Calculated properties

[rev-vdW-DF2] Pb2SiC (Pmm2, no. 25), -2.4% uniaxial strain along [001]: atomic volume = 23.2 Å³/atom
[r²SCAN] HfMg2GeO6 (R3, no. 146): theoretical smallest valence-to-conduction band gap at the same k-point = 5.109 eV
[r2SCAN+rVV10] 1T-HfSe2 (P-3m1), +1% biaxial strain in the (0001) plane: theoretical energy band gap = 0.85 eV; vs expt.: unstrained HfSe2 (P-3m1): band gap = 1.1 eV
[GGA-PBE] ZrHf3O8 (P2/m, no. 10), at 3 GPa: lattice parameter a = 4.842 angstrom, length of lattice vector b = 3.226 angstrom, c lattice constant = 9.688 angstrom, density ρ = 8.282 g cm⁻³, average nearest-neighbor distance = 2.086 angstrom, ⟨dNN⟩ (Zr site, 6-fold coordination) = 2.104 angstrom
[GGA-PBE] AgNaCl2 (R-3m, no. 166) (remark: doubtful): hole eff. mass (directional harmonic avg.) = 1.843 m_0
[PET-OMat-S (machine-learned potential)] zinc metasilicate (ZnSiO3) (Ibam, no. 72): atomic volume = 14.4 Å³/atom; vs expt.: ZnSiO3 (C2/c): volume = 11.05 Å³/atom (diffraction)
[GGA-PBE] Mg4GeSiO8 (F-43m), on the lattice of Mg4PbSiO8: mean clamped-ion dielectric constant = 3.328, static refractive index n(0) averaged over directions = 1.824, birefringence (ne − no) = 0.000
[PET-OMat-S (machine-learned potential)] cristobalite-type boron arsenate, +1.5% biaxial strain in the (110) plane, other dimensions held: strain-induced change in total energy = 2.320 meV atom⁻¹, mean in-plane stress σ∥ (positive = tensile) = 2.034 GPa
[HSE06@PBE] KCsSiF6 (F-43m, no. 216), +1.5% uniaxial strain along [110]: theoretical energy band gap = 9.39 eV
[HSE06@PBE] Ga2PAs (Pmc21, no. 26), +2.4% uniaxial strain along [010]: theoretical energy band gap = 1.36 eV; vs expt.: unstrained Ga2PAs (alloy, F-43m): band gap = 2.0 eV (300 K)
[HSE03] Ca2FeNbO6 (P4/mmm): net spin moment = 0.50 μB per atom
[PW91] NiAs-type MoN (P63/mmc), at 10 GPa: density of states within about 0.2 eV of the Fermi energy = 0.475 states/eV per atom, mean Fermi velocity ⟨vF⟩ = 6.844 10⁵ m/s
[MEAM (force field)] Ti (P6/mmm), at 2 GPa: lowest optical phonon frequency at Γ (imaginary shown as negative) = 72.15 cm-1
[PBE+U] InCoCu2F7 (Imma, no. 74): atomic volume = 13.8 Å³/atom
[MACE-MPA-0 (machine-learned potential)] Pd3Cu2Au4Sb3 (P3m1, no. 156) (remark: without LO-TO splitting): maximum zone-center phonon frequency (no LO-TO splitting) = 241 cm-1
[LDA (VWN)] NiW5 (Cmmm, no. 65), at 7.5 GPa: density of states within about 0.2 eV of the Fermi energy = 0.801 states/eV per atom
[GGA-PBE] L12 lanthanum tristannide: polycrystalline shear modulus in the Voigt-Reuss-Hill approximation = 27.17 GPa, E_Hill = 69.85 GPa, elastic tensor component C11 = 79.26 GPa, elastic tensor component C12 = 41.64 GPa, elastic tensor component C44 = 34.77 GPa, VRH Poisson's ratio = 0.285; vs expt.: Young's modulus = 64 GPa (nanoindentation), C11 = 70.5 GPa (295 K, inelastic neutron scattering), C12 = 42 GPa (295 K, inelastic neutron scattering), C44 = 33.5 GPa (295 K, inelastic neutron scattering)
[DFT-LDA] rock-salt LaN (Fm-3m), +2.4% uniaxial strain along [001], other dimensions held: strain-induced change in total energy = 6.831 meV atom⁻¹, σ (uniaxial, tension positive) = 5.170 GPa
[PET-MAD-S 1.6 (machine-learned potential)] AlGaLaSb3 (P3m1, no. 156): lowest optical phonon frequency at Γ (imaginary shown as negative) = 30.86 cm-1
[GGA-PBE] MoW3O12 (P4, no. 75), -2% biaxial strain in the (001) plane: atomic volume = 13.8 Å³/atom
[GFN1-xTB (tight binding)] 1T-titanium disulfide (P-3m1, no. 164), -1% biaxial strain in the (0001) plane (remark: doubtful: it relaxed to a cell whose proportions differ from the given one's by over 8%): lowest optical phonon frequency at Γ (imaginary shown as negative) = 229.7 cm-1
[GFN1-xTB (tight binding)] moissanite-6H (silicon carbide), started as P63mc (form 1): theoretical smallest valence-to-conduction band gap at the same k-point = 2.961 eV; vs expt.: SiC (cubic, F-43m): smallest direct gap = 6.0 eV (300 K)
[MACE-MPA-0 (machine-learned potential)] NiAs-type cobalt(II) sulfide (P63/mmc, no. 194): atomic volume = 12.3 Å³/atom; vs expt.: volume = 12.66 Å³/atom (diffraction)
[GGA-PBEsol] Ti2ZrHfO8 (C2/m, no. 12): ΔHf = -3.17 eV per atom
[rev-vdW-DF2] chromium diselenide (CrSe2) (Fd-3m, no. 227): density of states within about 0.4 eV of the Fermi energy = 0.636 states/eV per atom, degree of spin polarisation around EF = 67.54 %, largest local magnetic moment (spin contribution) = 2.485 μB, E − E_1T = 30.33 meV atom⁻¹
[r2SCAN+rVV10] Mo3TaN2 (C2/m, no. 12): atomic volume = 12.2 Å³/atom
[GGA-PBE] WNbS2Se2, free-standing 2D crystal, +1.5% biaxial strain in its plane: average nearest-neighbor distance = 2.491 angstrom, thickness t measured between outermost atomic centres = 3.465 angstrom, d_min(S–first shell) = 2.400 angstrom, maximum distance from S to its first-shell neighbors = 2.561 angstrom
[GGA-PBEsol] HfTaC2 (P4/mmm): lowest optical phonon frequency at Γ (imaginary shown as negative) = 162.6 cm-1
[HSEsol] c-boron phosphide, -0.5% uniaxial strain along [111]: theoretical energy band gap = 1.86 eV; vs expt.: unstrained BP (F-43m): band gap = 2.0 eV (298 K)
[MACE-MPA-0 (machine-learned potential)] rock-salt ZrN (Fm-3m): atomic volume = 12.2 Å³/atom; vs expt.: volume = 11.99 Å³/atom (diffraction)
[GGA-PBEsol] Sc4CdZnSe8 (C2, no. 5) (remark: doubtful): hole eff. mass (directional harmonic avg.) = 2.619 m_0
[GGA-PBEsol] Zn2Mg5O7 (C2/m, no. 12), +1.5% uniaxial strain along [010]: hole eff. mass (directional harmonic avg.) = 2.147 m_0, strain-induced change in total energy = 1.355 meV atom⁻¹, σ (uniaxial, tension positive) = 2.985 GPa